Simulation summary

Within r2SCAN, Ag2VO2(PO4) (#12) is found to have a calculated Eg (direct) of 2.08 eV.

C28H26CuN4O6 (#2) was studied in HSE06, where its calculated Eg (direct) equals 4.15 eV.

PuF5 (#87) was studied in HSE06, where its calculated Eg (direct) equals 3.68 eV.

RbGdP2Se6 (#4) was studied in r2SCAN+rVV10, where its calculated Eg (direct) equals 2.17 eV.

TaAu3Po4 (#215) was studied in HSE06, where its calculated Eg (direct) equals 1.21 eV, its calculated SOC-corrected band gap equals 0.70 eV and its calculated direct band gap with SOC equals 1.21 eV.

Co3CrO8 (#9) was studied in HSE06, where its calculated Eg (direct) equals 1.73 eV.

MnF3 (P-1) was studied in HSE06, where its calculated Eg (direct) equals 2.28 eV.

K2MnU2S6 (C2/m) was studied in HSE06, where its calculated Eg (direct) equals 2.13 eV.

Within HSE06, BaAl2(P2O7)2 (#2) is found to have a calculated Eg (direct) of 7.56 eV and a calculated SOC-corrected band gap of 7.48 eV.

K3LaEr2Se6 (#12) was studied in HSE06 (remark: 4f levels left out), where its calculated Eg (direct) equals 3.27 eV.

Within r2SCAN+rVV10, C11H14O2S (#4) is found to have a calculated Eg (direct) of 3.99 eV.

Within HSE06, C15H14N4O6 (#2) is found to have a calculated Eg (direct) of 2.24 eV and a calculated SOC-corrected band gap of 2.19 eV.

Within r2SCAN+U, NiTiAsO6 (#163) is found to have a calculated Eg (direct) of 0.18 eV.

RbLaS2 (#166) was studied in HSE06, where its calculated Eg (direct) equals 3.74 eV and its calculated SOC-corrected band gap equals 3.43 eV. As measured, RbLaS2 (R-3m) has a band gap of 3.84 eV (doped, band edge in photoluminescence excitation).

Rb2RuF8 (#12) was studied in HSE06, where its calculated Eg (direct) equals 3.51 eV.

Within HSE06, Sr2ZnWO6 (Fm-3m) is found to have a calculated Eg (direct) of 4.62 eV, a calculated SOC-corrected band gap of 4.39 eV and a calculated direct band gap with SOC of 4.57 eV.

KGdMnS3 (#63) was studied in r2SCAN+rVV10, where its calculated Eg (direct) equals 2.01 eV.

Within HSE06, PbCu(CO3)2 (#2) is found to have a calculated Eg (direct) of 3.50 eV and a calculated SOC-corrected band gap of 3.48 eV.

Within HSE06, double perovskite Ba2ZnOsO6 is found to have a calculated Eg (direct) of 1.16 eV.

Within HSE06, SrIn2P2 (#166) is found to have a calculated Eg (direct) of 0.93 eV and a calculated SOC-corrected band gap of 0.93 eV.

Within HSE06, Tl2Cu2NpS4 (C2/m) is found to have a calculated Eg (direct) of 1.77 eV.

Within HSE06, C3H8N10O4 (#2) is found to have a calculated Eg (direct) of 3.09 eV and a calculated SOC-corrected band gap of 3.05 eV.

Within HSE06, Mn4P6N12S (#217) is found to have a calculated Eg (direct) of 5.05 eV.

NaLiZnH4 (#63) was studied in r2SCAN, where its calculated Eg (direct) equals 4.10 eV.

2H-TaSe2 was studied in r2SCAN+rVV10, where its calculated Eg (direct) equals 0.26 eV and its calculated SOC-corrected band gap equals 0.06 eV. Measurements on TaSe2 (P63/mmc) find a band gap of 0 eV (a metal, no gap).

Within HSE06, YInF6 (#225) is found to have a calculated Eg (direct) of 8.29 eV and a calculated SOC-corrected band gap of 8.28 eV.

Within r2SCAN, KLiCN2 (#13) is found to have a calculated Eg (direct) of 4.73 eV.

Sr3Ca3As4P2 (#189) was studied in GW (G₀W₀@r2SCAN), where its calculated Eg (direct) equals 2.01 eV, its quasiparticle residue at the top of the valence band equals 0.77, its quasiparticle renormalization factor Z at the CBM equals 0.78, its calculated SOC-corrected band gap equals 1.05 eV and its calculated direct band gap with SOC equals 1.95 eV.

Within HSE06, LiMgRhO4 (#74) is found to have a calculated Eg (direct) of 1.97 eV.

Na2Zn(SeO4)2·2H2O (P-1) was studied in HSE06, where its calculated Eg (direct) equals 5.63 eV and its calculated SOC-corrected band gap equals 5.45 eV.

Tl2BaWF8 (P-1) was studied in HSE06, where its calculated Eg (direct) equals 2.23 eV.

ordered Hg0.5Cd0.5F3 (#148) was studied in HSE06, where its calculated Eg (direct) equals 2.18 eV and its calculated SOC-corrected band gap equals 2.14 eV.